Calculated properties

With SevenNet-0+D3(BJ) (machine-learned potential), we obtain for wurtzite AlAs (10-10) (P63mc) (slab thickness = 17.4 Å) a surface energy of 0.77 J/m². Calculations on TaNbN2 (Pmma) with r²SCAN yield a D(E) averaged from about 0.4 eV below to about 0.4 eV above E_F of 0.159 states/eV per atom. With r2SCAN+SOC, we obtain for hafnium zirconium titanium nitride (HfZr2TiN4) (P2/m) (remark: doubtful: it includes the strain energy of another functional's geometry) an enthalpy of formation of -1.90 eV/atom. Calculations on RuCoGeSi (P21) with SevenNet-l3i5 (machine-learned potential) yield an enthalpy of formation of -0.40 eV/atom. Calculations on substitutional P on the Se site in potassium sodium selenide (KNaSe) (F-43m) (1 in every 8 substituted) with r2SCAN+D3(BJ) yield a substitution energy of 3.57 eV. Calculations on a sheet of graphite (C) (P63/mmc) (2 layers) with vdW-DF2 yield a calculated band gap of 0.00 eV. As measured, C (P63/mmc) has a band gap of 0.0 eV (film, 1 layer, electrical transport in field-effect transistors). Calculations on rock-salt CaSe (Fm-3m) with PBEsol yield a unit cell dimension a of 5.876 Å. As measured, it has a = 5.91 Å (rocksalt). Calculations on a (11-20)-oriented surface of calcium beryllium arsenide (CaBe2As2) (P-3m1) (slab thickness = 5.7 Å) with PET-OMat-S+D3(BJ) (machine-learned potential) yield a surface energy of 1.01 J/m².